First-principles data

Compound & Space group & lab value & Theory & Volume [Å³ per atom] \\
\hline
Zr5Si3C & P63/mcm & - & r2SCAN & 17 \\
Au1 Br2 & C2/m, No. 12 & - & r²SCAN+rVV10 & 28 \\
(CH$_8$N$_5$)(C$_4$N$_5$) & P2$_1$, No. 4 & volume = 10.50 Å³/atom (200 K, diffraction) & PBEsol & 11 \\
ZrNF & P21/c & - & r²SCAN+rVV10 & 13 \\
SrCaW2O8 & I-4 & - & r2SCAN & 14 \\
Pt2 Sn2 Zn3 & P6$_3$/mmc, No. 194 & - & r²SCAN+rVV10 & 18 \\
As4 Cu3 Mg1 O14 & P1, No. 1 & - & r²SCAN+U & 13 \\
La1 S2 Tl1 & R$\bar{3}$m, No. 166 & - & r²SCAN+rVV10 & 29 \\
ZrNb2C & Cmmm & - & r2SCAN & 16 \\
As5 Pd6 Sr2 & I4/mmm, No. 139 & - & r2SCAN & 19 \\
Ca2 O4 Ti1 & P4$_1$22, No. 91 & - & r2SCAN & 14 \\
Sm3AlS6 & Cmc21 & - & BEEF-vdW & 24 \\
ordered W$_{0.625}$Mo$_{0.375}$ & P4/mmm, No. 123 & - & r2SCAN & 16 \\
KAlMo2O8 & P-3m1 & - & HSE06 & 16 \\
Mn1 Pt1 Sb6 & C2/m, No. 12 & - & r2SCAN & 27 \\
Al1 As1 Ga2 Se3 & P1, No. 1 & - & HSEsol & 23 \\